DFT results

tetragonal V₂In in No. 139 | PET-MAD-S 1.6 (machine-learned potential) | bulk modulus K 142 GPa
triclinic ordered BeBr₁.₅I₀.₂₅Cl₀.₂₅ in No. 1 | HSE06+D3 | Cl–neighbour distance averaged over the 2 closest atoms 2.020 Å
cubic Nb₆PtSn in No. 200 | PBEsol | formation energy -0.3 eV per atom
Rb4SSe in P4/mmm | PBEsol+D3(BJ) | calculated min. direct gap 1.992 eV
tetragonal Cu₄HfTe₄ in No. 121 | r2SCAN (remark: without LO-TO splitting) | ω_max(Γ) 214 cm^-1
orthorhombic Zr₃CN₂ in No. 71 | PBEsol | electronic density of states near the Fermi level (within about 0.2 eV) 0.286 states/eV per atom | VRH shear modulus G 171.2 GPa | VRH-averaged elastic modulus E 420.7 GPa | polarization-averaged intraband plasma energy 6.860 eV | direction-averaged ρλ 9.333 10⁻¹⁶ Ω m² | Poisson's ratio (Hill) 0.228
monoclinic RbLiCd₃O₄ in No. 8 | PBEsol | electron effective mass m* 0.21 m_0
rhombohedral ScBi₂InO₆ in No. 146 | MACE-MPA-0 (machine-learned potential) | bulk modulus K 84 GPa
trigonal GaSiSb in No. 164, using the GaGeSb cell parameters | r2SCAN | avg. NN distance rNN 2.545 Å | ⟨d⟩ from the Si site to its 4 NNs 2.559 Å
cubic Ca₂AlAsO₆ in No. 225 | r2SCAN (remark: without LO-TO splitting) | ω_max(Γ) 887 cm^-1
tetragonal TaAsO₅ in No. 129 | PBEsol | ε(0) 18
orthorhombic ZnCu₃O₄ in No. 25 | r2SCAN+rVV10 | softest optical mode frequency at q = 0 (negative if unstable) 83.22 cm^-1
AlSc2Ga2N5 in R-3m | r2SCAN | calculated electronic band gap 1.2 eV
CrB-type ScSi, -3% axial strain in the [010] direction | LDA | electronic density of states near the Fermi level (within about 0.2 eV) 0.506 states/eV per atom | average Fermi velocity 4.349 10⁵ m/s | E(ε) − E(0) 13.30 meV atom⁻¹ | longitudinal stress in uniaxial tension (+) or compression (−) -8.489 GPa
MnP-type PdGe in No. 62 | HSE06 | formation energy -0.6 eV per atom
tetragonal Ta₄WNb in No. 123 | r2SCAN | bulk resistivity at room temperature 16 μΩ·cm
trigonal Al₃BN₂Sb₂ in No. 156 | MACE-MPA-0 (machine-learned potential) | softest optical mode frequency at q = 0 (negative if unstable) 25.90 cm^-1
orthorhombic Ta₂O₅ in No. 65 | DSH | calculated min. direct gap 5.227 eV; vs observed: Ta2O5 (Amm2): band gap 4.0 eV (powder, diffuse reflectance)
TiTaNb in P3m1 | PET-OMat-S (machine-learned potential) | softest optical mode frequency at q = 0 (negative if unstable) 104.7 cm^-1
tetragonal KAuSi₂ in No. 123 | PBEsol | formation energy 0.5 eV per atom
cubic ZrN, [001], [110] shear strain component = +2.25% | optPBE-vdW (remark: without LO-TO splitting) | ω_max(Γ) 478 cm^-1
BeSe in P42/mnm | BEEF-vdW | calculated electronic band gap 3.1 eV; vs observed: BeSe (F-43m): band gap 4.2 eV
hexagonal Ti₃Cu₄Sn₂ in No. 189 | r2SCAN | electronic density of states near the Fermi level (within about 0.2 eV) 0.537 states/eV per atom
CaMgPtGe2 in I-4m2 | SOGGA11 | cell volume per atom 20 Å³/atom
SrCaPd2Si2 in P4mm | HSE06 | second-order elastic constant C33 76.43 GPa | second-order elastic constant C44 34.73 GPa | Poisson's ratio (Hill) 0.263 | vL (polycrystal) 4.461 km s⁻¹ | transverse sound velocity vt of the polycrystalline aggregate 2.531 km s⁻¹ | Debye temperature from elastic constants 299.4 K
hexagonal Y₂Ni₂Te in No. 187, -2% (0001) biaxial strain | HSEsol+SOC | calculated electronic band gap 0.0 eV
rhombohedral Bi2Se3 in R-3m, -1.2% uniaxial strain along [11-20] | rVV10 | cell volume per atom 30 Å³/atom; vs observed: unstrained Bi2Se3 (R-3m): volume 28.38 Å³/atom (diffraction)
NbCoP in P-62m | MACE-MPA-0 (machine-learned potential) | formation energy -0.9 eV per atom
In6P4SbAs in Cm, -1.5% biaxial strain in the (010) plane | PBEsol | cell volume per atom 27 Å³/atom
orthorhombic Ag₂ZnGeS₂Te₂ in No. 42, using the Ag₂ZnSnS₂Te₂ cell parameters | PBEsol (remark: without LO-TO splitting) | ω_max(Γ) 279 cm^-1
tetragonal SrHfCoAs₂ in No. 119 | HISS | calculated electronic band gap 0.0 eV
monoclinic Rb₂LaBiS₄ in No. 10, under 4 GPa | r2SCAN | cell volume per atom 28 Å³/atom